First-principles data

Crystal; Symmetry; System; Method; Remark; Result; expt.
orthorhombic Pb3 S1 Se2; Immm; -; DFT (r2SCAN); -; volume 28.5 Å³/atom; -
vacancy-ordered double perovskite Cs₂HfCl₆; -; (110)-plane biaxial strain: +3%; hybrid DFT (HSE06); -; theoretical minimum direct band gap 5.195 eV; unstrained Cs2HfCl6 (Fm-3m): optical gap 5.6 eV (powder, photoluminescence excitation maximum of the intrinsic 375 nm emission)
cubic Mn1 Ru2 Si1; Fm3̄m; same cell size and shape as MnCo₂Si; DFT (PBEsol); without LO-TO splitting; highest Γ-point phonon frequency 417 cm-1; -
rhombohedral As1 In7 P6; R3m; -; DFT (PBEsol); doubtful: the gap is so narrow that the bands may be inverted; harmonic mean of the directional hole effective masses 0.095 mₑ; -
C11b NbSi2; I4/mmm; -; DFT-LDA; -; "unit-cell edge length a 3.244 Å; unit-cell parameter c 8.163 Å; density 5.764 g/cm3; nearest-neighbor distance averaged over all atoms 2.661 Å; minimum first-shell distance around Nb 2.673 Å; maximum distance from Nb to its first-shell neighbors 2.710 Å"; NbSi2 (hexagonal, P6222): density 5.5 g/cm³
TaVCrC; P-3m1; -; DFT-LDA; -; formation energy from the elements -0.09 eV atom⁻¹; -
tetragonal C1 Si9; I4̄m2; -; DFT (PBE); -; lowest optical-branch frequency at the BZ center (negative for an imaginary mode) 106.1 cm-1; -
orthorhombic Mo3 Te8 W1; Pmm2; +2% strain applied along the [100] axis; rev-vdW-DF2; -; effective mass of electrons 0.52 mₑ; -
rhombohedral Sb2 Se1 Te2; R3m; +2% strain applied along the [112̄0] axis; r²SCAN+D3(BJ); -; avg. transverse strain ε_T -0.683 %; -
tetragonal Cu1 Ga8 Sc2; P4/mmm; -; DFT (PBEsol); -; mean density of states in a window of roughly ±0.4 eV centred on E_F 0.375 states/eV per atom; -
orthorhombic Hf1 O4 Sn1; Cmmm; (001)-plane biaxial strain: +1%, cell clamped out of plane; GW (G0W0 from PBE); -; theoretical minimum direct band gap 3.743 eV; -
W3MoSe8; P-6m2; on the lattice of W3MoS8; DFT (r2SCAN); -; harmonic mean of the directional hole effective masses 0.856 mₑ; -
2H-WSe2; P63/mmc; +3% biaxial strain in the (0001) plane, other dimensions held; PBE0@PBE; -; theoretical band-gap energy 1.95 eV; unstrained WSe2 (P63/mmc): band gap 1.2 eV (indirect)
D022 VNi3; I4/mmm; -; PBE+D2; -; theoretical band-gap energy 0.00 eV; -
tetragonal Ba2 O1 Pb1 Sr1; P4/mmm; (001)-plane biaxial strain: +3.6%; DFT (PBEsol); doubtful; energy difference ΔE with respect to the unstrained lattice 16.04 meV/atom; -
tetragonal Co2 Ir1 Pt1; I4̄m2; (100)-plane biaxial strain: +0.5%; DFT (PBEsol); -; magnetic moment 0.77 μ_B/atom; -
B6P; R-3m; +1% uniaxial strain along [0001]; DFT (PBE); -; "energy difference ΔE with respect to the unstrained lattice 1.014 meV/atom; uniaxial stress (tension positive) 3.816 GPa"; -
pyrolusite (MnO₂); -; (100)-plane biaxial strain: -0.5%; DFT (PBEsol); -; magnetic moment 0.00 μ_B/atom; -
In4NPAs2; P-42m; at 2 GPa; optB88-vdW; doubtful; mean density of states in a window of roughly ±0.2 eV centred on E_F 0.065 states/eV per atom; -
14H-SiC; P3m1; -; r²SCAN+D3(BJ); -; theoretical band-gap energy 2.20 eV; SiC (6H): band gap 3.0 eV (indirect, approximate)
Mg6S3Te2Se; P31m; -; DFT (PBE); -; "elastic stiffness coefficient c33 68.01 GPa; elastic stiffness coefficient c44 14.16 GPa; Poisson's ratio (Voigt–Reuss–Hill average) 0.340; v_L (polycrystal) 4.698 km s⁻¹; speed of sound (shear waves, polycrystal) 2.315 km s⁻¹; θ_D^el 257.5 K"; -
trigonal Cd1 Mg1 Te3 Zn1; P3m1; -; DFT (PBE); -; theoretical minimum direct band gap 0.902 eV; -
tetragonal Co3 Fe1 Ni3 Pt1; P4̄m2; +0.8% strain applied along the [001] axis; MACE-MPA-0 (machine-learned potential); -; volume 11.8 Å³/atom; -
tetragonal Hf1 N3 Nb1 Ti1; I4mm; (110)-plane biaxial strain: +3%; DFT (PBE); -; volume 11.4 Å³/atom; -
trigonal Re4 S2 Se1 Te5; P3m1; -; rev-vdW-DF2; -; theoretical band-gap energy 0.00 eV; -
SrHfO3; Amm2; -; GLLB-SC; doubtful; harmonic mean of the directional hole effective masses 2.177 mₑ; -
monoclinic Ga1 Sb1 Se2 Te1; Cm; +3.6% strain applied along the [001] axis; DFT-LDA; -; theoretical band-gap energy 0.00 eV; -
trigonal Se1 Te1 Ti1; P3m1; -; PBE+D3(BJ); -; bulk modulus B_0 39 GPa; -
hexagonal Cd1 Sn1 Te2; P6̄m2; -; PBE+D3(BJ); -; mean density of states in a window of roughly ±0.2 eV centred on E_F 0.268 states/eV per atom; -
rutile-type MgF₂; -; -; PET-MAD-S 1.6 (machine-learned potential); -; volume 10.8 Å³/atom; volume 10.88 Å³/atom (diffraction)
InAl3N4; P3m1; -; PBE0@PBE; -; theoretical band-gap energy 3.00 eV; -
Te2 W1; -; sheet; hybrid DFT (HSE06); -; theoretical band-gap energy 1.68 eV; -